Within DFT (PBEsol), Mn3Ge (P63/mmc, #194) is found to have a volume of 11 Å³ per atom.
Al2Te3 (aluminum telluride) (Cc, #9) (at 2 GPa) was studied in PET-OMat-S (machine-learned potential), where its volume equals 31 Å³ per atom.
Ga4PAsSb2 (R3m) (at 6 GPa) was studied in hybrid DFT (HSE06), where its volume equals 23 Å³ per atom.
LiSb3O4Cl2 (Amm2, #38) ((100)-plane biaxial strain: +1%) was studied in MACE-MPA-0 (machine-learned potential), where its volume equals 18 Å³ per atom.
AlB4N5 (Imm2, #44) was studied in PET-OMat-S+D3(BJ) (machine-learned potential), where its volume equals 7 Å³ per atom.
IrNaK2H6 (Fm-3m, #225) ((110)-plane biaxial strain: -1.6%) was studied in PET-MAD-S 1.6 (machine-learned potential), where its volume equals 13 Å³ per atom.
Zn3BeTe4 (P-43m, #215) ((001)-plane biaxial strain: -3%) was studied in DFT (r2SCAN), where its volume equals 26 Å³ per atom.
Within optB88-vdW, B2PSb (R3m, #160) (-1% strain applied along the [11-20] axis) is found to have a volume of 15 Å³ per atom.
Within MACE-MPA-0 (machine-learned potential), Mg2ZrO4 (Imma) is found to have a volume of 12 Å³ per atom.
ordered AgCl0.75Br0.25 (I-42m, #121) (+0.75% strain applied along the [001] axis) was studied in GFN1-xTB (tight binding), where its volume equals 29 Å³ per atom.
BaMgZn (P4/nmm) was studied in DFT (r2SCAN), where its volume equals 32 Å³ per atom.
Rb2SeBr4I2 (C2/m) was studied in BEEF-vdW, where its volume equals 40 Å³ per atom.
Within MACE-MPA-0 (machine-learned potential), Cu4P (I4/m, #87) is found to have a volume of 12 Å³ per atom.
Experimentally, unstrained AlSb (F-43m) has a volume of 28.86 Å³/atom (diffraction). AlSb (F-43m) (-0.75% biaxial strain in the (110) plane) was studied in PET-OMAD-S (machine-learned potential), where its volume equals 29 Å³ per atom.
Os2Ca2SiGeC (Cm, #8) was studied in DFT (PBEsol), where its volume equals 17 Å³ per atom.
As measured, ZnP2 (P41212) has a volume of 19.99 Å³/atom (diffraction). ZnP2 (Pna21) was studied in vdW-DF-C09, where its volume equals 20 Å³ per atom.
TiAu2BaTe4 (I222, #23) was studied in r2SCAN+SOC, where its volume equals 34 Å³ per atom.
Cu2CaSiP (I4mm, #107) was studied in hybrid DFT (HSE06), where its volume equals 16 Å³ per atom.
Within BEEF-vdW, InCuHfMg (Imm2, #44) is found to have a volume of 19 Å³ per atom.
CuPd2Zn (Fm-3m, #225) ((110)-plane biaxial strain: +0.8%) was studied in r2SCAN+SOC, where its volume equals 14 Å³ per atom.
MgSrS2O8 (P-3m1, #164) was studied in MACE-MPA-0 (machine-learned potential), where its volume equals 14 Å³ per atom.
Within DFT (PBEsol), SnS2 (tin disulfide) (Pna21, #33) is found to have a volume of 27 Å³ per atom.
Co2RhNb (P4/mmm, #123) was studied in hybrid DFT (HSE06), where its volume equals 12 Å³ per atom.
IrPtSi (F-43m, #216) was studied in MS-PBEl, where its volume equals 15 Å³ per atom.